Calculated properties

Crystal & Space group & Case & experimental value & Method & Result \\
\hline
KAuF4 & No. 140 & - & density = 5.07 g/cm³ (KBrF4 type, powder, X-ray density), a = 5.99, c = 11.38 Å (powder diffraction) & GGA-PBEsol & ρ_calc 5.028 g/cm^3; mean nearest-neighbor separation 2.063 angstrom; cell parameter a 6.028 angstrom; lattice constant c 11.35 angstrom; avg. NN distance at the Au site (4 neighbors) 1.935 angstrom \\
GaAl2P3 & No. 156 & - & - & GGA-PBEsol & ρ_calc 2.945 g/cm^3; mean nearest-neighbor separation 2.363 angstrom; cell parameter a 3.861 angstrom; lattice constant c 9.458 angstrom; avg. NN distance at the P site (4 neighbors) 2.365 angstrom \\
diamond-cubic Ge & Fd-3m & +1.5% biaxial strain in the (001) plane & unstrained Ge (Fd-3m): density = 5.33 g/cm³ (300 K) & GGA-PBEsol & ρ_calc 5.194 g/cm^3; mean nearest-neighbor separation 2.471 angstrom; minimum first-shell distance around Ge 2.471 angstrom; maximum first-shell bond length around germanium 2.471 angstrom; out-of-plane strain ε_⊥ for the (001) orientation -1.157 % \\
β-LiAl & No. 227 & uniaxial strain ∥ [110]: -1% & unstrained LiAl (δ, cubic, Fd-3m): density = 1.725 g/cm³ & GGA-PBEsol & ρ_calc 1.795 g/cm^3; mean nearest-neighbor separation 2.725 angstrom; minimum first-shell distance around Al 2.726 angstrom; maximum first-shell bond length around aluminum 2.738 angstrom; average transverse strain 0.241 % \\
Ru2IrNi & No. 187 & - & - & GGA-PBEsol & ρ_calc 14.54 g/cm^3; mean nearest-neighbor separation 2.570 angstrom; cell parameter a 2.675 angstrom; lattice constant c 8.347 angstrom; avg. NN distance at the Ir site (12 neighbors) 2.662 angstrom \\
bcc V & - & - & density = 5.96 g/cm³ (bcc, 293 K), a = 3.02 Å (cubic) & GGA-PBEsol & ρ_calc 6.535 g/cm^3; mean nearest-neighbor separation 2.562 angstrom; cell parameter a 2.958 angstrom; avg. NN distance at the V site (8 neighbors) 2.562 angstrom \\
C15 TaV2 & - & under biaxial strain of +1% in the (001) plane & - & GGA-PBEsol & ρ_calc 10.64 g/cm^3; mean nearest-neighbor separation 2.626 angstrom; minimum first-shell distance around V 2.489 angstrom; maximum first-shell bond length around vanadium 2.518 angstrom; out-of-plane strain ε_⊥ for the (001) orientation -1.287 % \\
Al2S3 & R-3c & - & density = 2.36 g/cm³ (γ) & GGA-PBEsol & ρ_calc 2.921 g/cm^3; mean nearest-neighbor separation 2.371 angstrom; cell parameter a 6.023 angstrom; lattice constant c 16.30 angstrom; avg. NN distance at the Al site (6 neighbors) 2.408 angstrom \\